compound, space group, functional, cell volume per atom [Å³/atom], experimental value
monoclinic Lu4Al3GaC4 (lutetium aluminum gallium carbide), "Cm, monoclinic", PET-MAD-S 1.6 (machine-learned potential), 15, -
orthorhombic Ba2MgAs2 (barium magnesium arsenide), "Cmc2_1, orthorhombic", HSE06 hybrid DFT, 33, -
monoclinic La5TlSe3S, "Cm, monoclinic", r2SCAN meta-GGA, 29, -
triclinic Y6NiBr10 (yttrium nickel bromide), "P-1, triclinic", HSE06 hybrid DFT, 32, -
LaGaSe2, Pmc21, HSE06 hybrid DFT, 25, -
monoclinic RbTlIn2I2Cl2, "P2/m, monoclinic", HSE06 hybrid DFT, 42, -
tetragonal Au4Sn intermetallic, "I4/m, tetragonal", GGA-PBEsol, 18, -
Ruddlesden-Popper Sr2TiO4, "I4/mmm, tetragonal", rigid-ion Morse (force field), 14, volume = 13.58 Å³/atom (diffraction)
V4N, Pm-3m, MS-PBEl, 12, -
trigonal K3Cl2I, "P-3m1, trigonal", r2SCAN meta-GGA, 35, -
tetragonal Si4CSn2Ge, "P-4m2, tetragonal", PET-MAD-S 1.6 (machine-learned potential), 21, -
Ir6Sn2GeB6, Fmmm, r2SCAN meta-GGA, 13, -